| Compound | Space group | Case | Theory | Result | measured |
|---|---|---|---|---|---|
| A15 V₃Ge | Pm-3n, No. 223 | +1.5% uniaxial strain along [110] | DFT (PBEsol) | V/N 13.1 Å^3/atom | unstrained V3Ge (Pm-3n): volume = 13.55 Å³/atom (diffraction) |
| Hf4FeCuP2 | Pm | +1% uniaxial strain along [001] | r2SCAN meta-GGA | maximum first-shell Hf–neighbour separation r_max 2.994 Å; mean ε_trans -0.286 % | - |
| Al₄InAs₄Sb | R3m, No. 160 | +1% biaxial strain in the (0001) plane, other dimensions held | SCAN | directional harmonic mean hole mass ⟨1/m_h*⟩⁻¹ 0.239 m_e | - |
| InAlW₂S₈ | Cm, No. 8 | - | DFT (PBEsol) | ΔH_f -0.60 eV per atom | - |